We ran LDA on a sheet of HfZrSe4 (+1.5% uniaxial strain along a shortest lattice vector) and found that its reciprocal of the direction-averaged inverse hole effective mass is 0.154 m_0. We ran PBE on SnSiGeO6 in P2, no. 3 and found that its calculated E_g^dir is 2.759 eV. When AgAuSn in I4/mmm, no. 139 (+3% [110] uniaxial strain, lateral dimensions fixed) is calculated with PBEsol, the calculated VBM–CBM gap is 0.00 eV. We ran LDA on ZrHf2Nb2N5 in R3m, no. 160 (fixed ZrTi2Nb2N5 cell) (remark: doubtful) and found that its electronic density of states near the Fermi level (within about 0.2 eV) is 0.323 states/eV per atom. We ran LDA on Al2B4N5P in P3m1, no. 156 and found that its electronic density of states near the Fermi level (within about 0.4 eV) is 0.176 states/eV per atom. When TiWCN in R3m, no. 160 (pressure: 3 GPa) is calculated with MS2, the electronic density of states near the Fermi level (within about 0.2 eV) is 0.318 states/eV per atom and the mean carrier speed at the Fermi energy is 6.604 10⁵ m/s. When PbSnNCl in R3m, no. 160 is calculated with PBE+D3(BJ), the heat of formation is -0.14 eV per atom. We ran MACE-MPA-0 (machine-learned potential) on CdZnAl4O8 in F-43m (+4.5% uniaxial strain along [110]) and found that its strain-induced change in total energy is 12.55 meV/atom and its tension-positive uniaxial stress is 8.673 GPa. When As2SeTe2 in C2/m, no. 12 is calculated with PET-OMAD-S+D3(BJ) (machine-learned potential), the atomic volume is 23.9 Å³/atom. We ran PET-OMAD-S+D3(BJ) (machine-learned potential) on wurtzite AgBr in P6_3mc, no. 186 and found that its atomic volume is 27.8 Å³/atom. As measured, AgBr (Fm-3m) has a volume of 24.04 Å³/atom (diffraction). When CuCrO2 in C2/m, no. 12 is calculated with PBEsol, the shortest center-to-vertex distance in the Cr coordination polyhedron is 1.971 Å and the distance from Cr to its farthest first-shell neighbor is 1.973 Å. When Al3PAs2 in P3m1, no. 156 is calculated with PBE+D3(BJ), the B_0 is 78 GPa.